First-principles data

r2SCAN meta-GGA gives ordered Mg₀.₅Zn₀.₅O in Pmc2₁ a ΔE_f of -2.25 eV/atom.

DFT (PBE) gives Sn₄As₃ (101̄1) in R3̄m (3.6 Å thick film) a mean nearest-neighbor separation of 2.697 Å, a film thickness (nucleus to nucleus) of 2.515 Å and a minimum nearest-neighbour distance of 2.660 Å.

r2SCAN+rVV10 predicts that MgPbO₂ in P4mm has a ΔE_f of -1.94 eV/atom.

DFT (PBEsol) gives TiMoSi2 in P21/m a minimum nearest-neighbour distance of 2.488 Å.

DFT-LDA gives Nb substituting for Ti (site 2 of 2) in HfTi3O8 in Immm (16.7% Nb) a calculated width of the largest electronic gap close to E_F of 1.973 eV and a calculated energy gap between occupied and unoccupied states of 0.000 eV.

r2SCAN meta-GGA gives Cd substituting for Al (site 3 of 4) in W3Al5 in Pmmm (10% Cd) a density of states within about 0.4 eV of the Fermi energy of 0.547 states/eV per atom.

r2SCAN meta-GGA predicts that the (11-20) surface of Pb4S2SeTe in R3m (8.8 Å film) (remark: doubtful: it includes the strain energy of another functional's geometry) has a surface energy per unit area of 0.27 J/m².

rSCAN gives In2CS in P3m1 (remark: doubtful: it includes the strain energy of another functional's geometry) a ΔE_f of 0.11 eV/atom.

DFT (PBEsol) gives PtCu3 in C2/m an a-axis length of 8.544 Å, a unit-cell edge length b of 2.706 Å, a unit-cell edge length c of 4.385 Å, a density ρ of 12.95 g/cm^3, a mean nearest-neighbor separation of 2.542 Å and a conventional unit cell angle β of 102.6 °.

DFT-LDA predicts that Sr2CuO2I2 in I4/mmm has a density of states within about 0.2 eV of the Fermi energy of 0.173 states/eV per atom.

DFT-LDA predicts that a sheet of SnSSe in Pm (1 layer) has an IP of 6.33 eV.

PET-OMAD-S (machine-learned potential) predicts that ordered In₀.₂Ga₀.₆Al₀.₂P (112̄0) in R3m (3.9 Å thick film) has a surface energy per unit area of 0.70 J/m².

DFT-LDA gives TiNiSi2 in P4/mmm a density of states within about 0.4 eV of the Fermi energy of 0.494 states/eV per atom.

PBE+D3 gives Sb3As5O12 in P1 a calculated energy gap of 3.23 eV.

DFT (PBE) gives ordered Ba₁.₅Sr₀.₅In₂O₅ in P1 a ΔE_f of -2.06 eV/atom.

r2SCAN+rVV10 predicts that TaSi₅C₆ in P3m1 has a density of states within about 0.4 eV of the Fermi energy of 0.156 states/eV per atom.

PET-OMat-S+D3(BJ) (machine-learned potential) predicts that PbMg₂IBr₅ in Pm has a ΔE_f of -1.48 eV/atom.

Measurements on FeSbS (P21/c) find a volume of 16.59 Å³/atom (diffraction). SevenNet-l3i5 (machine-learned potential) gives FeSbS in P21/c a volume per atom of 16.7 Å^3/atom.

DFT (PBEsol) gives TaRu₂Al (110) in P4/mmm (8.8 Å thick film) (remark: doubtful: it includes the strain energy of another functional's geometry) a surface energy per unit area of 2.74 J/m².

DFT (PBEsol) gives a neutral vacant vanadium site (Va_V) in TiVO₄ in P1 (36-atom supercell) a total magnetic moment per cell of 0.993 Bohr magnetons and a largest local spin magnetic moment μ_spin of 0.274 Bohr magnetons.

As measured, bulk BP (phase not stated) has a band gap of 2.1 eV (approximate value). r2SCAN meta-GGA predicts that a two-dimensional crystal of boron monophosphide (BP) in P6₃/mmc (1 ML) has a calculated energy gap of 1.10 eV.

PW91 predicts that FeCo₂ (0001) in P3̄m1 (12.3 Å thick film) has a total magnetic moment per atom of 1.95 μ_B/atom.

HSE06 hybrid DFT predicts that Pb6SSe3Te2 in Pm has a calculated width of the largest electronic gap close to E_F of 0.823 eV and a calculated energy gap between occupied and unoccupied states of 0.823 eV.

DFT (PBEsol) predicts that a (001)-oriented surface of villiaumite (sodium fluoride) (6.9 Å thick film) has a surface energy per unit area of 0.29 J/m².

PBE+D4 predicts that Ga substituting for Li in LiAg2 in P-3m1 (1 in 9) has a density of states within about 0.4 eV of the Fermi energy of 0.271 states/eV per atom.

DFT (PBEsol) gives RhAl₃ in Pm3̄m a density of states within about 0.4 eV of the Fermi energy of 0.307 states/eV per atom.

DFT (PBEsol) predicts that Mg₂Sn₂As₃ (112̄0) in R3m (8.1 Å thick film) has a conduction band minimum below the vacuum level of 4.06 eV.

MACE-MPA-0+D3(BJ) (machine-learned potential) predicts that Bi₃SbSeTe₅ in Cm has a modulus of rigidity (Hill average) of 16.42 GPa, an E_Hill of 42.58 GPa and a Poisson's ratio from the Hill-averaged bulk and shear moduli of 0.296.

DFT (PBE) predicts that a two-dimensional crystal of BiSb₃Se₂Te₄ has a conduction band minimum below the vacuum level of 4.44 eV.

HSE06@PBE predicts that the (010) surface of CaMgF4 in Cmmm (3.6 Å film) has a conduction band minimum below the vacuum level of 2.58 eV.

DFT (PBE) predicts that ordered In₀.₅Ga₀.₅ScO₃ in Cm (remark: doubtful) has a hole effective mass m_h* harmonically averaged over directions of 2.173 mₑ.

DFT-LDA predicts that ordered Sn₀.₅Ge₂.₅N₄ in Pm (remark: doubtful: it includes the strain energy of another functional's geometry) has a mixing enthalpy with respect to P63/m Sn₃N₄ and P63/m Ge₃N₄ of 39.07 meV per atom.